Simulation summary

* 1T-zirconium(IV) selenide (P-3m1): optB86b-vdW calculated E_gap 0.18 eV [lab value: band gap 1.2 eV (1T)]